Simulation summary

formula & space group & expt. & theory & result \\
\hline
Zn2P2Se6 & C2/m & - & HSE06+D3 & theoretical direct gap E_g^dir 2.49 eV; ρ 5.08 g/cm³; E_hull (compound itself excluded from the hull) -30 meV atom⁻¹ \\
ScOI & C2/m & - & DFT-HSE06 & theoretical direct gap E_g^dir 3.30 eV \\
Zn3AcN3 & R-3c & - & DFT-HSE06 & theoretical direct gap E_g^dir 2.39 eV; ρ 6.67 g/cm³; E_hull (compound itself excluded from the hull) 122 meV atom⁻¹ \\
OsSi2 & C2/m & - & DFT-HSE06 & theoretical direct gap E_g^dir 1.08 eV \\
ZnK2I4 & P21 & - & DFT-HSE06 & theoretical direct gap E_g^dir 4.31 eV \\
NiK2B2S5 & P2/c & - & DFT-r2SCAN & theoretical direct gap E_g^dir 1.50 eV \\
orthorhombic KH2PO4 & - & KH2PO4 (tetragonal paraelectric, I-42d): band gap 7.6 eV & DFT-HSE06 & theoretical direct gap E_g^dir 7.56 eV \\
NbSeCl3 & P2/c & - & DFT-HSE06 & theoretical direct gap E_g^dir 1.96 eV \\
LiSi2N3 & Cmc21 & - & DFT-HSE06 & theoretical direct gap E_g^dir 6.98 eV \\
CuAgBr2 & P-4m2 & - & DFT-HSE06 & theoretical direct gap E_g^dir 2.00 eV \\
ZrY2O5 & P-1 & - & DFT (LDA) & theoretical direct gap E_g^dir 3.76 eV \\
In2CdTe2 & Cmc21 & - & DFT-HSE06 & theoretical direct gap E_g^dir 0.48 eV \\